First-principles data

compound	symmetry	system	lab value	functional	remark	result
Ta₆NiPt	Pm3̄, cubic	-	-	EAM (force field)	-	V/N 17.4 Å³ per atom
La4N2S3	C2/c	-3% uniaxial strain along [010]	-	DFT (r2SCAN)	-	ε(0) 19.9
LuGa2Ge2	I4/mmm	-	-	DFT-PBEsol	-	density of states N(E) averaged over approximately EF ± 0.2 eV 0.395 states/eV per atom; direction-averaged Drude plasma frequency 7.582 eV; Drude ħω_p (ab-plane component) 8.755 eV; intraband plasma frequency ωp (E ∥ c) 4.378 eV; ρ × λ (directional average) 9.292 10⁻¹⁶ Ω m²; ab-plane ρ × λ 7.288 10⁻¹⁶ Ω m²
Mo₃S₂Te₄	P3m1, trigonal	-	-	rVV10	-	heat of formation -0.23 eV/atom
Mg₄STe₃	Pmn2₁, orthorhombic	-	-	DFT (LDA)	-	heat of formation -1.00 eV/atom
CdHg3Se3Te	R3m	-	-	r²SCAN+SOC	-	V/N 30.6 Å³ per atom
MgGeO₃ ilmenite	-	-3% biaxial strain parallel to (101̄0)	unstrained MgGeO3 (R-3): highest zone-centre phonon = 722 cm⁻¹ (powder, Raman and infrared spectroscopy)	rigid-ion Morse (force field)	without LO-TO splitting	ω_max(Γ) 906 cm-1
TaNbCuNi	P4mm, tetragonal	-	-	DFT-PBEsol	-	density of states N(E) averaged over approximately EF ± 0.2 eV 0.634 states/eV per atom; mean Fermi velocity ⟨vF⟩ 3.084 10⁵ m/s; direction-averaged Drude plasma frequency 3.861 eV; Drude ħω_p (ab-plane component) 4.182 eV; intraband plasma frequency ωp (E ∥ c) 3.121 eV; ρ × λ (directional average) 14.14 10⁻¹⁶ Ω m²